crystal & space group & system & method & remark & result & experimental value \\
\hline
Sc$_2$Y & R$\bar{3}$m & (11$\bar{2}$0) surface, d$_{slab}$ = 6.7 Å & GGA-PBEsol & - & nearest-neighbor distance averaged over all atoms 3.129 angstrom; slab thickness d between the centres of the outermost atoms 5.233 angstrom; shortest nearest-neighbor distance 3.038 angstrom & - \\
MoSeTe & P-3m1 & - & r2SCAN+D3(BJ) & - & electron effective mass 0.59 m₀ & - \\
H$_{16}$AsP$_3$F$_4$ & Cm & - & PBE+D3(BJ) & doubtful & harmonic mean of the directional hole effective masses 4.323 m₀ & - \\
FeAl & - & (110) film, about 8 Å thick, with V for the outermost Al & DFT-LDA & doubtful & net magnetization 0.21 μB per atom & - \\
rock salt HfN & - & (001) surface, d$_{slab}$ = 13.6 Å & GGA-PBEsol & - & vacuum work function 2.36 eV & HfN (Fm-3m): work function = 3.7 eV \\
rock-salt LaSb & Fm-3m & (001) surface, 19.4 Å film & GGA-PBE & - & surface formation energy 0.49 J/m^2 & - \\
AlPb$_2$TaO$_6$ & Pmm2 & neutral oxygen vacancy ($\mathrm{V_{O}}$) (site 2 of 5), 40-atom cell, chemical potentials of the pure elements & DFT-LDA & doubtful: it includes the strain energy of another functional's geometry & formation energy 5.65 eV & - \\
YScTa$_2$O$_8$ & P2 & - & GGA-PBE & doubtful: it includes the strain energy of another functional's geometry & formation enthalpy -3.21 eV/atom & - \\
thenardite-type Ag$_2$SO$_4$ & - & - & HSE06@PBE & - & calculated VBM–CBM gap 2.85 eV & optical gap = 3.86 eV (at room temperature, by diffuse reflectance, on a polycrystalline sample) \\
In$_3$GaSe$_3$S & P3m1 & neutral sulfur vacancy ($\mathrm{V_{S}}$), 32 atoms/cell & HSE06@PBE & - & calculated widest gap in the density of states around E$_F$ 0.989 eV; calculated energy gap between occupied and unoccupied states 0.989 eV & - \\
PdNi & P-6m2 & Co substituting for Ni, 1 in 18 & r²SCAN & doubtful: the cells may be in different spin or electronic states, so their differences needn't come from the stated change & mean density of states in a window of roughly ±0.4 eV centred on E$_F$ 1.176 states/eV per atom; spin polarisation near the Fermi level -70.40 %; net spin magnetization integrated over the cell 20.67 μ_B; maximum atom-resolved spin moment 2.217 μ_B & - \\
TiMo & C2/m & (110) surface, 9.8 Å film & DFT-LDA & - & nearest-neighbor distance averaged over all atoms 2.540 angstrom; slab thickness d between the centres of the outermost atoms 8.434 angstrom; shortest nearest-neighbor distance 2.450 angstrom & - \\
CsCl-type CoFe & - & - & LDA (VWN) & - & net magnetization 2.24 μB per atom & saturation moment per atom = 2.4 μB (nearly complete atomic order) \\
TaCo2Ag & Fm-3m & (110) surface, 4.3 Å film & GGA-PBE & - & calculated VBM–CBM gap 0.00 eV & - \\
MnZn2Te3 & Cm & Cl substituting for Te (next to 2 Mn and 2 Zn), 1 in 18 & r²SCAN & doubtful & net spin magnetization integrated over the cell 0.057 μ_B; maximum atom-resolved spin moment 4.304 μ_B & - \\
SrNi$_2$As$_2$ & I4/mmm & neutral strontium vacancy ($\mathrm{V_{Sr}}$), 25-atom cell, chemical potentials of the pure elements & GGA-PBE & - & formation energy 3.05 eV & - \\
Mg$_4$Ge$_2$SnSiN$_8$ & P1 & - & DFT-LDA & doubtful & harmonic mean of the directional hole effective masses 1.892 m₀ & - \\
SnSiO$_4$ & Cmmm & neutral silicon vacancy ($\mathrm{V_{Si}}$), 24-atom cell, chemical potentials of the pure elements & GGA-PBE & - & formation energy 12.66 eV & - \\
PbGeTi$_2$O$_6$ & I4mm & - & GGA-PBE & - & ρ 5.607 g/cm3; nearest-neighbor distance averaged over all atoms 1.954 angstrom; a-axis length 5.357 angstrom; c lattice constant 9.732 angstrom; mean bond length at the Pb site for 4-fold coordination 2.552 angstrom; mean bond length at the Ge site for 4-fold coordination 2.146 angstrom & - \\
hexagonal HgO & - & biaxially strained by -0.75% in the (0001) plane & PBE+D3(BJ) & - & a-axis length 3.622 angstrom; c lattice constant 8.865 angstrom & unstrained HgO (P3121): a = 3.577, c = 8.681 Å (diffraction) \\
ZrNbC$_2$ & R$\bar{3}$m & - & GGA-PBE & doubtful: it includes the strain energy of another functional's geometry & formation enthalpy -0.78 eV/atom & - \\
Zr$_6$CN$_5$ & P2/m & phosphorus on the nitrogen site ($\mathrm{P_{N}}$) (site 3 of 3), 1/10 substitution & r²SCAN & - & ΔE$_{sub}$ 3.03 eV & - \\
In2AlP2As & P3m1 & neutral In vacancy (next to 1 As and 3 P), 24-atom cell & r²SCAN & - & calculated energy gap between occupied and unoccupied states 0.000 eV & - \\
In3GaN4 & R3m & (11-20) surface, 6.9 Å film & HSE & - & IP 5.91 eV & - \\
half-Heusler ScAuSn & F$\bar{4}$3m & (110) surface, d$_{slab}$ = 4.5 Å & GGA-PBEsol & - & calculated VBM–CBM gap 0.32 eV & - \\
SnGeO$_4$ & Cmmm & neutral tin vacancy ($\mathrm{V_{Sn}}$), 24 atoms/cell & RPBE & doubtful: the moment doesn't fit the electron count, so bands are partly filled on this k-mesh & net spin magnetization integrated over the cell 2.319 μ_B; maximum atom-resolved spin moment 0.626 μ_B & - \\
TaS2 & R-3m & neutral O interstitial, 24-atom cell, S-rich & PBE+D3(BJ) & - & formation energy 0.23 eV & - \\
SnGeSb4Te8 & C2/m & sheet, 1 layer & DFT-LDA & - & electron affinity 4.43 eV & - \\
SnHfSi$_2$O$_8$ & P$\bar{1}$ & - & GGA-PBEsol & - & electron effective mass 0.38 m₀ & - \\
CaMgGe$_4$O$_{10}$ & P1 & - & r²SCAN & - & calculated VBM–CBM gap 3.29 eV & - \\
RuNiSi$_2$ & P4/mmm & - & GGA-PBEsol & without LO-TO splitting & highest optical phonon frequency at Γ 451 cm^-1 & - \\
Al$_5$P$_3$As$_2$ & Imm2 & - & rSCAN & - & calculated smallest direct gap 1.802 eV & - \\